DFT results

| compound | space group | theory | result | measured |
|---|---|---|---|---|
| cubic cesium lithium molybdate | - | HSE06 | optical dielectric constant 2.41; real part of the refractive index 1.55; optical anisotropy Δn 0.000; reflectance in the transparent region below the gap 0.047; high-frequency polarizability α_∞ 11.4 Å³ per formula unit | electronic permittivity = 2.468 (cubic, point group -43m, single crystal, prism coupling with Sellmeier fit) |
| Mo5B2P | I4/mcm, No. 140 | r2SCAN | lattice vibrational free energy at 50 K 53 meV atom⁻¹; lattice vibrational free energy at 100 K 51 meV atom⁻¹; lattice vibrational free energy at 200 K 40 meV atom⁻¹; lattice vibrational free energy at 298 K 20 meV atom⁻¹; lattice vibrational free energy at 600 K -81 meV atom⁻¹; lattice vibrational free energy at 1000 K -271 meV atom⁻¹ | - |